DFT results

We ran r2SCAN on C14 TiCr2 and found that its atomic volume is 13.2 Å3/atom. As measured, TiCr2 (P63/mmc) has a volume of 14.05 Å³/atom (diffraction). When C20H12Cl2N4O4 in No. 9 is calculated with rVV10, the hole conductivity effective mass (directional harmonic mean) is 5.611 m_e. When NiCu6 in Fmmm is calculated with EAM (force field) (remark: doubtful: it relaxed to a cell whose proportions differ from the given one's by over 8%), the atomic volume is 12.3 Å3/atom. When NaAg2AlF6 in No. 225 (P = 1.5 GPa) is calculated with PBEsol+D3(BJ), the hole conductivity effective mass (directional harmonic mean) is 3.459 m_e.